Measurements on unstrained Pd (Fm-3m) find a resistivity of 10.8 μΩ cm (293 K). We ran GGA-PBEsol on Pd (Fm-3m) (-2% biaxial strain in the (001) plane) and found that its electrical resistivity at 300 K is 8.0 μΩ-cm. We ran r²SCAN on CsCl-type MgSc and found that its electrical resistivity at 300 K is 21.9 μΩ-cm. Experiment gives Li (Im-3m) a resistivity of 9.35 μΩ cm (298 K, conductivity). When face-centered cubic Li is calculated with r²SCAN, the electrical resistivity at 300 K is 8.8 μΩ-cm. We ran r²SCAN on Ir₃Pt (P6̄m2) and found that its electrical resistivity at 300 K is 18.4 μΩ-cm. Measurements on unstrained Ir (Fm-3m) find a resistivity of 4.71 μΩ cm (wrought metal). When fcc Ir (Fm3̄m) (biaxial ε∥ = -3%, (001) plane) is calculated with GGA-PBEsol, the electrical resistivity at 300 K is 3.9 μΩ-cm. In experiments on B2Ta (P6/mmm), the resistivity is 14 μΩ cm (295 K, handbook value). When hexagonal B₂Ta is calculated with r²SCAN, the electrical resistivity at 300 K is 11.7 μΩ-cm. In the lab, AlRu (Pm-3m) shows a resistivity of 14.3 μΩ cm (polycrystal, 300 K, van der Pauw). When AlRu (P6̄m2) is calculated with GGA-PBEsol, the electrical resistivity at 300 K is 6.1 μΩ-cm. Experiment gives unstrained CW (P-6m2) a resistivity of 19 μΩ cm. When δ-CW (+2.4% [0001] uniaxial strain, lateral dimensions fixed) is calculated with r²SCAN, the electrical resistivity at 300 K is 13.9 μΩ-cm. We ran r²SCAN on PtZn (P6̄m2) and found that its electrical resistivity at 300 K is 5.8 μΩ-cm. In the lab, unstrained NZr (rock-salt, Fm-3m) shows a resistivity of 13.6 μΩ cm (bulk, approximate). When B1 NZr (biaxial ε∥ = -2.25%, (001) plane) is calculated with r²SCAN, the electrical resistivity at 300 K is 12.8 μΩ-cm. We ran r²SCAN on Ag₂AlTi (P4mm) (using the TiCu₂Al cell parameters) and found that its electrical resistivity at 300 K is 13.6 μΩ-cm. When Au₂InSn (P6̄m2) is calculated with GGA-PBEsol, the electrical resistivity at 300 K is 11.7 μΩ-cm. In experiments on unstrained YZn (β' (ordered beta-brass type), Pm-3m), the resistivity is 30 μΩ cm (single crystal, 298 K, approximate value). We ran r²SCAN on B2 YZn (uniaxial strain ε = +1.5% along [001]) and found that its electrical resistivity at 300 K is 40.7 μΩ-cm. We ran r²SCAN on fluorite-type H₂Sc and found that its electrical resistivity at 300 K is 15.0 μΩ-cm. In the lab, B6La (CaB6 type, Pm-3m) at ambient pressure shows a resistivity of 15 μΩ cm. We ran GGA-PBEsol on B₆La (Pm3̄m) (under an applied pressure of 10 GPa) and found that its electrical resistivity at 300 K is 5.4 μΩ-cm. As measured, CZr (Fm-3m) has a resistivity of 42 μΩ cm (cubic (A1)). We ran r²SCAN on rock-salt CZr (Fm3̄m) and found that its electrical resistivity at 300 K is 18.1 μΩ-cm. We ran r²SCAN on RuTi (Pm-3m) (on the lattice of RuAl) and found that its electrical resistivity at 300 K is 4.0 μΩ-cm. When Al₂C₂HfTa₃ (P3m1) is calculated with GGA-PBEsol, the electrical resistivity at 300 K is 21.1 μΩ-cm. Measurements on unstrained Ta (bcc, Im-3m) find a resistivity of 13.1 μΩ cm (300 K). When body-centered cubic Ta (biaxial ε∥ = -1%, (001) plane) is calculated with r²SCAN, the electrical resistivity at 300 K is 14.1 μΩ-cm. When fcc H₂Nb (uniaxial strain ε = +1.2% along [001]) is calculated with r²SCAN, the electrical resistivity at 300 K is 13.6 μΩ-cm. When D022-Ga₃Ti (I4/mmm) (biaxial ε∥ = -0.5%, (001) plane) is calculated with GGA-PBEsol, the electrical resistivity at 300 K is 11.1 μΩ-cm. In experiments on B2Y (P6/mmm), the resistivity is 39 μΩ cm (300 K). When AlB2-type B₂Y is calculated with GGA-PBEsol, the electrical resistivity at 300 K is 13.0 μΩ-cm. When B2 GaRu (Pm3̄m) (under an applied pressure of 4.5 GPa) is calculated with GGA-PBEsol, the electrical resistivity at 300 K is 10.1 μΩ-cm. Experiment gives unstrained V (bcc, Im-3m) a resistivity of 19.6 μΩ cm (293 K). We ran r²SCAN on bcc V (uniaxial strain ε = +1% along [001]) (remark: doubtful) and found that its electrical resistivity at 300 K is 30.2 μΩ-cm.